Calculated properties

rVV10 run on TiSnS4 (space group P3m1), under biaxial strain of -3% in the (0001) plane finished: strain energy = 19.91 meV/atom, average of the two in-plane principal stresses (tension taken as positive) = -5.103 GPa
DFT (r2SCAN) run on WRu (space group Pmma) finished: ΔHf = 0.11 eV atom⁻¹
OFR2 run on Mo2PtAu (space group Cmmm) finished: mean atomic volume = 15.4 Å³/atom
DFT (r2SCAN) run on Hg2Mg4S3Se3 (space group P3m1) finished: electron band mass = 0.17 m_e
DFT (PBEsol) run on hcp Fe (space group P63/mmc), -0.75% biaxial strain in the (11-20) plane finished: mean atomic volume = 9.7 Å³/atom [expt.: unstrained Fe (Im-3m): volume 11.70 Å³/atom (8 K, diffraction)]
DFT (r2SCAN) run on BaMgO2 (space group P4/nmm) finished: ΔHf = -2.83 eV atom⁻¹
DFT (PBEsol) run on magnesium scandium selenide (space group I-42m), in the MgAl2Se4 lattice finished: static dielectric constant ε0 = 9.4
DFT (r2SCAN) run on HfPt2Ga (space group P63/mmc), under biaxial strain of -0.75% in the (11-20) plane finished: out-of-plane strain normal to (11-20) = 0.714 %
DFT (PBEsol) run on Ir5CuAl4 (space group P4/mmm) finished: K0 = 249 GPa
PET-MAD-S 1.6 (machine-learned potential) run on TaNb2C2 (space group C2/m) finished: mean atomic volume = 12.9 Å³/atom
DD-RSH-CAM run on Ba2BiNbO6 (space group C2/m) finished: calculated band gap = 3.74 eV [expt.: Ba2BiNbO6 (double perovskite, R-3): band gap 2.8 eV (film, 300 K, UV-vis-NIR absorption)]
HISS run on HfV3P2 (space group I4mm), under biaxial strain of -1.5% in the (110) plane finished: calculated band gap = 0.00 eV
DFT-LDA run on NiAs-type cobalt monoantimonide finished: ΔHf = -0.27 eV atom⁻¹ [expt.: formation enthalpy -39.19 kJ/mol (powder, 298 K, high-temperature direct synthesis calorimetry)]
DFT (r2SCAN) run on Al5B2P2N5 (space group R3m) finished: DOS within ~0.4 eV of EF = 0.095 states/eV per atom
DFT (r2SCAN) run on Al5NP4 (space group I-4) finished: mean atomic volume = 17.9 Å³/atom
DFT (r2SCAN) run on ZnBr3 (space group C2) (remark: doubtful) finished: electron band mass = 6.24 m_e
CHGNet 0.3.0 (machine-learned potential) run on Nb3Ru (space group Fm-3m), external pressure of 15 GPa finished: mean atomic volume = 16.0 Å³/atom
PBEsol+SOC run on CuAu-I-type PtMn, under biaxial strain of +0.75% in the (110) plane finished: magnetic moment per atom = 0.00 μB per atom
optB86b-vdW run on Sn5C3Si2 (space group Cm) finished: DOS within ~0.2 eV of EF = 0.130 states/eV per atom
MACE-MPA-0+D3(BJ) (machine-learned potential) run on Te2P2Se (space group R-3m) finished: elastic modulus C44 = 20.28 GPa, Poisson's ratio (Hill) = 0.276
HISS run on TaTiAu8 (space group Cmmm) finished: calculated band gap = 0.00 eV
N12-SX run on half-Heusler TiPtGe (space group F-43m) finished: calculated band gap = 1.74 eV
AM05 run on Au2Te2Se (space group C2/m) finished: ΔHf = -0.02 eV atom⁻¹
hybrid DFT (HSE06) run on V2Pt3Zn (space group P4/mmm) finished: DOS within ~0.4 eV of EF = 0.401 states/eV per atom
DFT (PBEsol) run on LaMgGa2Al (space group I-4m2) finished: lowest zone-center optical phonon frequency (negative if imaginary) = 89.41 cm^-1, phonon-limited basal-plane resistivity at 300 K = 35.60 micro-ohm cm, ρph(300 K) along c = 22.65 micro-ohm cm, λe-ph = 0.470, 300 K electron mean free path = 5.987 nm
hybrid DFT (HSE06) run on ordered Sr0.25Ca0.75Ag2 (space group Cm) finished: mean atomic volume = 24.6 Å³/atom
DFT (r2SCAN) run on Pd3Ni3CuAu2In3 (space group P-1) finished: mean atomic volume = 15.1 Å³/atom
DFT (r2SCAN) run on CaY2Te3 (space group P-3m1) finished: ΔHf = -1.67 eV atom⁻¹
DFT-LDA run on Li3Ag2AuAt6 (space group P31m) (remark: doubtful: it includes the strain energy of another functional's geometry) finished: mixing enthalpy with respect to P3m1 LiAgAt2 and P3m1 LiAuAt2 = 2.251 meV/atom
RPA@PBEsol run on WPt2Ni (space group I4/mmm) (remark: doubtful: it includes the strain energy of another functional's geometry) finished: ΔHf = -0.26 eV atom⁻¹
MS2 run on Rh2PdAl (space group P4/mmm) (remark: doubtful: it includes the strain energy of another functional's geometry) finished: ΔHf = -0.49 eV atom⁻¹
DFT (r2SCAN) run on Ni3In2Se2 (space group R-3m), -2.25% biaxial strain in the (11-20) plane finished: lowest zone-center optical phonon frequency (negative if imaginary) = 82.46 cm^-1